Computed values

When gallium oxychloride (GaOCl) in Pmmn, orthorhombic is calculated with rVV10, the mean atomic volume is 16.5 Å³/atom. When Sr4H5F3 in P-43m, cubic is calculated with DFT-LDA, the bulk modulus is 56 GPa. When Cs2Rb2AuI3 in Cmmm, orthorhombic is calculated with PBE0, the computed band-gap energy is 4.57 eV. When SrNiZn2 in R3m, rhombohedral is calculated with DFT (PBEsol), the heat of formation is -0.21 eV atom⁻¹. When HfSnPt2Se8 in P2/m, monoclinic (-1.2% uniaxial strain along [100]) is calculated with rVV10, the mean atomic volume is 24.3 Å³/atom. When Li2O in Fm-3m (-3% biaxial strain in the (110) plane) is calculated with hybrid DFT (HSE06), the computed band-gap energy is 6.65 eV. As measured, unstrained Li2O (Fm-3m) has a band gap of 8.0 eV. We ran DFT (PBEsol) on SrZrAu2 in P4/mmm, tetragonal and found that its lowest zone-center optical phonon frequency (negative if imaginary) is 64.14 cm-1. When Rb3WO3F3 in R3, rhombohedral (on the lattice of K3WO3F3) is calculated with DFT (PBEsol) (remark: without LO-TO splitting), the highest-frequency Γ mode without LO–TO splitting is 925 cm-1. We ran hybrid DFT (HSE06) on cubic strontium chloride (-2.4% biaxial strain in the (111) plane) and found that its computed minimum vertical band gap is 6.818 eV. When unstrained SrCl2 (Fm-3m) is measured, the band gap is 7.5 eV (Cl K and L2). When Mg5HgO6 in P2/m is calculated with DFT (r2SCAN), the heat of formation is -2.48 eV atom⁻¹. We ran HSE12s on FeB-type HfSi in Pnma (+3.38% shear strain between [010] and [100]) and found that its computed band-gap energy is 0.00 eV. We ran PET-OMat-S (machine-learned potential) on NiCu8 in I4/mmm (remark: without LO-TO splitting) and found that its highest-frequency Γ mode without LO–TO splitting is 230 cm-1. When Fe5Ni in P4/mmm, tetragonal (+3% uniaxial strain along [001], other dimensions held) is calculated with HISS (remark: not the ground state; doubtful: the cells may be in different spin or electronic states, so their differences needn't come from the stated change), the density of states within about 0.2 eV of the Fermi energy is 0.374 states/eV per atom, the spin polarisation of the electronic states near the Fermi level is -37.72 %, the largest single-site spin moment (m_max) is 3.245 μB, the E_strained − E_unstrained is -7.604 meV atom⁻¹ and the uniaxial stress (tension positive) is 3.142 GPa. When xenotime yttrium orthophosphate is calculated with DFT (r2SCAN), the lattice constant a is 6.891 Å, the cell length c is 6.029 Å, the theoretical density is 4.265 g/cm^3, the mean NN distance is 1.667 Å and the average nearest-neighbor distance around Y (CN = 8) is 2.346 Å. Experiment gives YPO4 (I41/amd) a = 6.882, c = 6.018 Å (zircon) and a density of 4.25 g/cm³ (xenotime). When SrMg2N2 in P-3m1 is calculated with WC, the mean atomic volume is 14.5 Å³/atom. We ran HSE12s on LaScCS in R3m and found that its mean atomic volume is 19.1 Å³/atom. When HfZrBr8 in P2, monoclinic is calculated with MACE-MPA-0+D3(BJ) (machine-learned potential), the mean atomic volume is 32.0 Å³/atom. When Ti4Ta4SiGe3 in Amm2, orthorhombic (+2.4% biaxial strain in the (100) plane) is calculated with rev-vdW-DF2, the mean atomic volume is 17.7 Å³/atom. When HfTaW2Si2 in Fmm2 is calculated with OFR2, the mean atomic volume is 15.5 Å³/atom. When Sc2YAlO6 in R-3 is calculated with DFT (PBEsol), the mean atomic volume is 11.7 Å³/atom. We ran TPSS on Ca2HFCl2 in P-4m2, tetragonal and found that its heat of formation is -2.40 eV atom⁻¹. When Cs2Na2OAt2 in I4/mmm is calculated with PET-MAD-S 1.6+D3(BJ) (machine-learned potential), the mean atomic volume is 36.6 Å³/atom. When In4GaN5 in Immm, orthorhombic is calculated with DFT (r2SCAN), the heat of formation is 0.07 eV atom⁻¹. We ran hybrid DFT (HSE06) on vacancy-ordered double perovskite Rb2SeBr6 in Fm-3m, cubic and found that its theoretical density is 3.886 g/cm^3, its mean NN distance is 2.841 Å, its lattice constant a is 10.76 Å and its average distance from the Br site to its first coordination shell is 2.565 Å. When BaCaCu2Ga2 in P-3m1 is calculated with DFT (PBEsol) (remark: without LO-TO splitting), the highest-frequency Γ mode without LO–TO splitting is 222 cm-1. We ran PET-MAD-S 1.6 (machine-learned potential) on ZnCd3S2Se2 in R3m, rhombohedral and found that its heat of formation is -0.67 eV atom⁻¹. When In2AlN2Sb in P3m1, trigonal is calculated with DFT (r2SCAN), the mean atomic volume is 19.1 Å³/atom. When hafnium trisulfide (HfS3) in P21/m, monoclinic (-4.5% uniaxial strain along [010], other dimensions held) is calculated with rev-vdW-DF2, the computed band-gap energy is 0.56 eV. Measurements on unstrained HfS3 (ZrSe3 type, P21/m) find an optical gap of 2.8 eV (optical absorption). When Mg4GeSe5 in I4/m is calculated with DFT (PBEsol), the mean atomic volume is 20.6 Å³/atom. We ran PET-MAD-S 1.6 (machine-learned potential) on HfTaGaC in P-3m1, trigonal and found that its bulk modulus is 160 GPa. We ran DFT (PBEsol) on CsKHgO2 in I4mm, tetragonal and found that its lowest zone-center optical phonon frequency (negative if imaginary) is 39.66 cm-1, its average ε∞ is 3.269, its direction-averaged n(0) is 1.808 and its Δn (ne − no) is 0.247. When AlP in P42/mnm (+3% biaxial strain in the (100) plane, other dimensions held) is calculated with DFT (PBEsol), the lowest zone-center optical phonon frequency (negative if imaginary) is 63.67 cm-1, the average ε∞ is 8.195 and the direction-averaged n(0) is 2.863. In the lab, unstrained AlP (zincblende, F-43m) shows an electronic permittivity of 7.6 (300 K) and a refractive index of 3 (300 K).